ZrTiCo2Bi2 in P-4m2 by BLYP -> formation energy per atom -0.31 eV per atom
ordered In0.5Ga0.5N in P-4m2, +5.4% shear deformation between [110] and [001] by GFN1-xTB (tight binding) -> total energy per atom referenced to zero strain 6.798 meV atom⁻¹, shear stress 2.719 GPa
GeTa in F-43m by WC -> density of states within about 0.2 eV of the Fermi energy 0.818 states/eV per atom, mean Fermi velocity ⟨vF⟩ 3.849 10⁵ m/s
Nb2O5 in Pbam by MACE-MPA-0 (machine-learned potential) -> volume per atom 17.7 A^3/atom; vs experimental value: Nb2O5 (C2/c): volume 11.91 Å³/atom (diffraction)